Calculations on Cr5Se8 (C2/m) with r2SCAN meta-GGA yield a volume magnetization μ$_{0M}$ of 0.61 T and a degree of spin polarisation at the Fermi energy of 87 %.
Calculations on Sr7CaN3 (P3m1) with r²SCAN+rVV10 yield a volume magnetization μ$_{0M}$ of 0.018 T and a degree of spin polarisation at the Fermi energy of 5 %.
With r2SCAN meta-GGA, we obtain for Fe$_3$S (I$\bar{4}$) a volume magnetization μ$_{0M}$ of 2.00 T and a degree of spin polarisation at the Fermi energy of -67 %.
With r2SCAN meta-GGA, we obtain for Heusler Co$_2$MnSn a volume magnetization μ$_{0M}$ of 1.15 T and a degree of spin polarisation at the Fermi energy of 29 %. When Co2MnSn (Fm-3m) is measured, the saturation magnetisation is 0.993 T (298 K, effective magnetisation, includes small anisotropy contribution; 100 nm film, ferromagnetic resonance).
With r²SCAN+U+rVV10, we obtain for SrVI$_4$ (C2/m) a volume magnetization μ$_{0M}$ of 0.15 T.
With r2SCAN meta-GGA, we obtain for BaNiCo$_3$O$_8$ (R$\bar{3}$m) a volume magnetization μ$_{0M}$ of 0.069 T and a degree of spin polarisation at the Fermi energy of -100 %.
Calculations on CsCl-type uranium monoarsenide with r2SCAN meta-GGA yield a volume magnetization μ$_{0M}$ of 0.78 T and a degree of spin polarisation at the Fermi energy of 70 %.
Calculations on Ca$_3$CoRhO$_6$ (R$\bar{3}$c) with r2SCAN meta-GGA yield a volume magnetization μ$_{0M}$ of 0.36 T. As measured, it has a saturation moment per atom of 0.3636 μB (in a saturating field, field-induced saturation magnetisation).
With r2SCAN meta-GGA, we obtain for Fe$_6$Ge$_2$Si (P$\bar{6}$2m) a volume magnetization μ$_{0M}$ of 1.40 T and a degree of spin polarisation at the Fermi energy of -52 %.
With r2SCAN meta-GGA, we obtain for CuV6O15 (P-1) a volume magnetization μ$_{0M}$ of 0.016 T and a degree of spin polarisation at the Fermi energy of 44 %.
Calculations on Ga$_2$V$_3$O$_8$ (C2/c) with r²SCAN+U yield a volume magnetization μ$_{0M}$ of 0.083 T.
With r²SCAN+rVV10, we obtain for NaUBr$_4$ (C2/m) a volume magnetization μ$_{0M}$ of 0.17 T.
With r2SCAN meta-GGA, we obtain for L12 VPt$_3$ a volume magnetization μ$_{0M}$ of 0.27 T and a degree of spin polarisation at the Fermi energy of 62 %. When VPt3 (Pm-3m) is measured, the saturation moment per atom is 0.0253 μB (Cu3Au type, atomically ordered).
With r²SCAN+rVV10, we obtain for BaSrCuGa (R3m) a volume magnetization μ$_{0M}$ of 0.026 T and a degree of spin polarisation at the Fermi energy of 63 %.
With r²SCAN+rVV10, we obtain for BaSr3Cu2 (C2/m) a volume magnetization μ$_{0M}$ of 0.015 T and a degree of spin polarisation at the Fermi energy of 10 %.
Calculations on Sr$_4$Ti$_4$O$_{11}$ (Amm2) with r²SCAN+U yield a volume magnetization μ$_{0M}$ of 0.096 T and a degree of spin polarisation at the Fermi energy of 97 %.